{"formula": "orthorhombic MgP₂Sn", "sg": "Pna2₁", "xc": "HSE06", "V/N [Å3/atom]": 25}
{"formula": "orthorhombic La₅O₁₂Y₃", "sg": "I2₁2₁2₁", "xc": "HSE06", "V/N [Å3/atom]": 17}
{"formula": "AlTiSbO6", "sg": "P42nm", "xc": "r2SCAN", "V/N [Å3/atom]": 10}
{"formula": "orthorhombic Rb₂Te₃", "sg": "Cmc2₁", "xc": "r2SCAN+rVV10", "V/N [Å3/atom]": 40, "expt.": "Rb2Te3 (Pnma): volume 40.83 Å³/atom (diffraction)"}